compound	symmetry	case	functional	remark	result	experiment
indium aluminum oxide InAlO3	R3	-0.5% (0001) biaxial strain	PBEsol	-	volume 11.1 Å³ per atom	-
mixed-valence perovskite CsAuCl3	-	+1.6% [001] uniaxial strain	HSE06@PBE	-	theoretical band gap 1.12 eV	-
calcium chromium oxide CaCr4O8	R-3m	-	CHGNet 0.3.0 (machine-learned potential)	-	volume 12.9 Å³ per atom	-
K3Au3Sb2	R-3m	+1.5% uniaxial strain along [0001]	HSE06@PBE	-	theoretical band gap 1.57 eV	-
rutile tungsten dioxide	P42/mnm	-	LAK	doubtful: it includes the strain energy of another functional's geometry	formation energy -2.00 eV per atom	WO2 (monoclinic, P21/c): formation enthalpy -589.5 kJ/mol (298 K)
calcite-type manganese(II) carbonate	-	-1.5% (10-10) biaxial strain	PBE	-	net magnetic moment 0.00 μB per atom	-
iridium platinum ruthenium silicide Ir2PtRuSi4	Pm	-	rSCAN	doubtful: it includes the strain energy of another functional's geometry	formation energy -0.70 eV per atom	-
Cd2HgSTe2	Imm2	-1.6% uniaxial strain along [001]	PBEsol	-	volume 30.9 Å³ per atom	-
GeP (germanium phosphide)	-	two-dimensional structure, biaxial strain ε∥ = +0.5%	PBE0@PBE	-	electron affinity 3.40 eV	-
TaNbN2	Ama2	+1.6% biaxial strain in the (100) plane, other dimensions held	MACE-MPA-0 (machine-learned potential)	-	energy relative to the unstrained cell 16.02 meV/atom; mean in-plane stress, positive in tension 14.16 GPa	-
Ga2O3 (gallium(III) oxide)	P-3m1	-	r2SCAN	-	volume 10.6 Å³ per atom	Ga2O3 (C2/m): volume 10.44 Å³/atom (273 K, diffraction)
barium zirconium germanide BaZrGe2	Pmn21	-2% [010] uniaxial strain	rSCAN	-	density of states within about 0.2 eV of the Fermi level 0.542 states/eV per atom	-
scandium gallium aluminum nitride ScGaAl6N8	C2/m	ε_biax = +1.5% in the (100) plane, all other strains zero	AM05	-	theoretical smallest direct gap 2.748 eV	-
BiSbSeTe2	-	two-dimensional structure, uniaxial Δa/a0 = +1.5%, with a the shortest lattice vector	r2SCAN	-	ionization potential 5.32 eV	-
thortveitite-type indium germanate	-	under 3 GPa	HSE06@PBE	-	theoretical smallest direct gap 3.945 eV	In2Ge2O7 (C2/m) at ambient pressure: band gap 4.43 eV
TiSi3O8	I-42d	I212121 order	MACE-MPA-0 (machine-learned potential)	-	formation energy -3.00 eV per atom	-
Nb (niobium metal)	Fm-3m	-	SevenNet-0 (machine-learned potential)	-	volume 18.9 Å³ per atom	Nb (Im-3m): volume 17.98 Å³/atom (diffraction)
LiAg7O4	C2/m	-	PBE+D3(BJ)	-	mean electron effective mass 1.30 electron masses	-
WFeB	Fmmm	-	PBE	-	density 12.54 g/cm³; mean distance to the nearest neighbour 2.294 Å; lattice constant a 4.568 Å; lattice constant b 7.597 Å; lattice constant c 7.649 Å; mean distance from the W site to its 15 nearest neighbours 2.672 Å	-
WSe2 (tungsten diselenide)	P63/mmc	with the lattice vectors of WS2	GW (G0W0 from PBE)	-	theoretical band gap 0.99 eV	unstrained WSe2 (2H, P63/mmc): band gap 1.3 eV (time-resolved ARPES)
SnSiO4	Cmmm	ε_biax = -4.5% in the (100) plane, all other strains zero	MACE-MPA-0 (machine-learned potential)	without LO-TO splitting	highest zone-center phonon frequency 957 cm⁻¹	-
lithium bismuth hafnium oxide LiBiHf2O6	C2/m	-	SCAN	doubtful: it includes the strain energy of another functional's geometry	formation energy -2.78 eV per atom	-
MgSnO2	P4/nmm	-	LDA	-	theoretical smallest direct gap 1.765 eV	-
niobium ruthenium carbide Nb2RuC	P63/mmc	-	PBE	-	density 8.938 g/cm³; mean distance to the nearest neighbour 2.327 Å; lattice constant a 3.072 Å; lattice constant c 13.59 Å; mean distance from the Ru site to its 12 nearest neighbours 2.923 Å	-
W2S3Se	-	sheet	r2SCAN	-	lattice constant a 3.216 Å; lattice constant b 11.12 Å; mean distance to the nearest neighbour 2.427 Å; height between the outermost atoms 3.482 Å	-
scandium indium oxide ScInO3	R32	-	RPBE	-	bulk modulus 147 GPa	-
ScNiAs	F-43m	-	r2SCAN	-	formation energy -1.10 eV per atom	-
Ga3Al2As4Sb	R3m	-	PET-OMat-S (machine-learned potential)	-	formation energy -0.33 eV per atom	-
RuSi2	Fm-3m	-	LDA	-	density of states within about 0.2 eV of the Fermi level 0.737 states/eV per atom; mean Fermi velocity 5.629 10⁵ m/s	-
Y2O3 (yttria)	Pbcn	-	PBEsol	-	theoretical smallest direct gap 4.270 eV	Y2O3 (cubic, Ia-3): band gap 5.6 eV
ruthenium nickel silicide RuNiSi4	P4/mmm	-	PET-OMat-S (machine-learned potential)	-	volume 14.3 Å³ per atom	-
MnTi2SnO6	R3	+1.5% biaxial strain in the (0001) plane	PBEsol	-	lattice constant a 5.315 Å; lattice constant c 14.40 Å; density 5.167 g/cm³; mean distance to the nearest neighbour 1.971 Å; shortest distance from Sn to its first shell of neighbours 2.384 Å; longest distance from Sn to its first shell of neighbours 2.484 Å	-